Ga$_5$As$_3$Se$_3$ in Pmm2, No. 25, Gd-on-Ga substitution (Gd$_{Ga}$), 2g site at (0, 0.34, 0.01), under growth conditions most favorable to the defect by r2SCAN+rVV10 with HSE06 band edges → formation energy ΔE$_f$ with the Fermi level at the center of the bandgap 1.65 eV
ZnMn$_2$O$_6$ in P$\bar{3}$1m, No. 162 by r2SCAN+U → shear modulus G 42.6 GPa, Young's modulus E 117 GPa, universal elastic anisotropy index 4.5
Ni$_2$RhPt$_8$ in C2/m, No. 12 by r2SCAN+SOC → orbital moment per Ni atom for M ∥ [−0.18 0 1] 0.005 μB, orbital moment per Rh atom for M ∥ [−0.18 0 1] 0.003 μB, Ni orbital moment for magnetization along the b axis 0.009 μB, Rh orbital moment for magnetization along the b axis 0.010 μB
hafnium dodecaboride (111) [Fm$\bar{3}$m] contact to magnesium antimonide (0001) [P$\bar{3}$m1] by r2SCAN+rVV10 with HSE06 band edges (remark: this method failed a lab check: a barrier's change between two metals on one substrate) → p-type barrier height 0.03 eV
BaScAu$_2$Sb$_2$ in P$\bar{3}$m1, No. 164 by r2SCAN+rVV10 → EFG V$_{zz}$ (Au) 23.4 ×10²¹ V/m², asymmetry parameter η of the Au EFG tensor 0.00, Au NQCC (absolute value) 309 MHz, max. NQR freq. (Au) 154 MHz
C$_7$H$_6$N$_4$O$_4$ in P$\bar{1}$, No. 2 by r2SCAN+rVV10 shifted to the HSE06 gap → direct contribution to the absorption coefficient at 589 nm 1.4 per μm
Li$_3$V$_5$O$_8$ in C2/m, No. 12 by r2SCAN+U shifted to the HSE06 gap → real refractive index (589 nm) 1.43
Cd2Re2O7 in Fd-3m by rev-vdW-DF2 → cell volume per atom 12 A^3/atom; vs observed: volume = 12.13 Å³/atom (diffraction)
CsAu(NH$_3$) in C2/c, No. 15 by HSE06+SOC → thermoelectric power of the undoped crystal at 600 K -19 uV/K, thermoelectric power of the undoped crystal at 900 K -26 uV/K
Zr$_2$Co$_2$Al in Cmmm, No. 65 by r2SCAN+SOC → magnetocrystalline anisotropy constant 0.057 MJ/m³, magnetocrystalline anisotropy (MCA) 0.015 meV per magnetic atom
Y$_2$TaMnSi$_2$ in P$\bar{4}$m2, No. 115 by r2SCAN+SOC → m$_L$(Y) with spins along the c direction -0.004 μB, m$_L$(Mn) with spins along the c direction 0.037 μB, orbital moment per Y atom (M ∥ a) 0.002 μB, orbital moment per Ta atom (M ∥ a) -0.005 μB, orbital moment per Mn atom (M ∥ a) 0.003 μB
Ba7Bi(BO3)6 in R-3 by r²SCAN → net magnetization 0.0 Bohr magnetons per atom
AgCd2TeO6 in P1 by r2SCAN shifted to the HSE06 gap → real refractive index (589 nm) 1.86
Sc2IrSi2 in P4/mbm, 193Ir Mössbauer spectrum by r²SCAN → Ir quadrupole splitting 0.90 mm/s, EFG V$_{zz}$ (Ir) 5.86 ×10²¹ V/m², asymmetry parameter η of the Ir EFG tensor 0.00
Ni$_5$Rh$_6$Pt in Cmmm, No. 65 by r²SCAN → EFG V$_{zz}$ (Pt) -5.82 ×10²¹ V/m², asymmetry parameter η of the Pt EFG tensor 0.89
Mn$_2$PaNbO$_8$ in P1, No. 1 by r2SCAN+U → hole effective mass at 19° from the a* axis 6.0 m_e, hole mass m$_h$ at 12° off the b-axis 7.3 m_e, valence-band hole effective mass at an angle of 20° to c 13 m_e
Fe$_3$GaN in R$\bar{3}$m, No. 166 by r2SCAN+SOC → m$_L$(Ga) with spins along the c direction -0.004 μB, orbital moment per Ga atom (M ∥ a) 0.001 μB
amorphous Al–N–O (42.9 at.% Al, 14.3 at.% N and 42.9 at.% O), Ag interstitial (Ag$_{i}$), averaged over sites by HSE (remark: this method missed its lab check in oxides; a learned potential made the glass; only 2 of 6 sites gave a value) → +1 → 0 charge transition level above the valence band top, atoms fixed in the relaxed structure of charge state +1 4.61 eV, E$_{CBM}$ − ε$_{vert}$(+1→0) 0.14 eV
WMo2Te4Se2 in P3m1, electrons by r2SCAN+SOC (remark: The undoped crystal's own electrons and holes change the coefficient by 10 μV/K or more up to 10¹⁸ per cm³ at 600 K and up to 10¹⁹ at 900 K, and the second set's often at heavier doping and lower temperature too. Those values hang on the gap, and on giving electrons and holes the same relaxation time. r2SCAN usually makes a gap too narrow. HSE06 gives these bands a gap of 0.71 eV) → maximum power factor divided by relaxation time at 300 K with a Seebeck coefficient magnitude of at least 100 μV/K 5.0 ×10¹⁰ W/(m K² s), maximum power factor divided by relaxation time at 600 K with a Seebeck coefficient magnitude of at least 100 μV/K 9.6 ×10¹⁰ W/(m K² s), maximum power factor divided by relaxation time at 900 K with a Seebeck coefficient magnitude of at least 100 μV/K 16 ×10¹⁰ W/(m K² s)
LaNiIrO$_6$ in P312, No. 149 by r²SCAN → Weiss temperature θ$_W$ -65 K
CaAu$_2$F$_8$ in P4/mcc, No. 124 by r²SCAN → EFG V$_{zz}$ (Au) -21.7 ×10²¹ V/m², asymmetry parameter η of the Au EFG tensor 0.13
NaAgCrCl$_6$ in C2, No. 5 by r2SCAN+U shifted to the HSE06 gap → direct contribution to the absorption coefficient at 589 nm 6.5 per μm
Ca$_2$IrB$_{10}$ in Pbam, No. 55 by r²SCAN → Ir NQCC (absolute value) 561 MHz, max. NQR freq. (Ir) 313 MHz
lead sulfide (110) [Fm$\bar{3}$m]/AlInN$_2$(100) [Pmc2$_1$] [wurtzite (11-20)] by r2SCAN+rVV10 with HSE06 band edges (remark: this method missed its lab check) → electron barrier from the substrate into the film -0.75 eV
CaPt2In3 in Pn-3m by r²SCAN → EFG V$_{zz}$ (Pt) 25.2 ×10²¹ V/m², asymmetry parameter η of the Pt EFG tensor 0.00
Y$_2$CoIr$_3$ in R$\bar{3}$m, No. 166 by r2SCAN+SOC → orbital moment per Y atom for M ∥ [0.40 0.81 1] -0.004 μB, orbital moment per Co atom for M ∥ [0.40 0.81 1] 0.090 μB, orbital moment per Ir atom for M ∥ [0.40 0.81 1] 0.023 μB, orbital moment per Y atom for M ∥ [0.50 1 −0.12] 0.002 μB, orbital moment per Co atom for M ∥ [0.50 1 −0.12] 0.093 μB, orbital moment per Ir atom for M ∥ [0.50 1 −0.12] 0.018 μB
Mn$_6$AlGe in P4/mmm, No. 123 by r²SCAN → mean net atomic charge of Mn from Bader analysis -0.01 e, mean net atomic charge of Al from Bader analysis 0.84 e, mean net atomic charge of Ge from Bader analysis -0.77 e
Ca$_2$Au$_2$Sn in P4/mbm, No. 127 by r²SCAN → Au NQCC (absolute value) 366 MHz, max. NQR freq. (Au) 184 MHz
KPa$_2$S$_5$ in Immm, No. 71 by HSE → theoretical E$_g$ 0.8 eV
Bi$_2$Ge$_3$Se$_6$ in R3m, No. 160, holes by HSE06+SOC → Seebeck coefficient S at T = 300 K and doping concentration 1e+21 cm⁻³ 6 uV/K
VFeIrPt in Pmmm, No. 47 by r²SCAN → asymmetry parameter η of the V EFG tensor 0.14, asymmetry parameter η of the Fe EFG tensor 0.06
Y$_2$PtGe$_2$ in C2/m, No. 12 by r²SCAN → EFG V$_{zz}$ (Pt) 19.0 ×10²¹ V/m², asymmetry parameter η of the Pt EFG tensor 0.52